Simulation summary

Compound; Symmetry; Functional; Cell volume per atom [A^3/atom]; observed
NaLuS2; R-3m, no. 166; r2SCAN; 21.6; volume 21.69 Å³/atom (300 K, diffraction)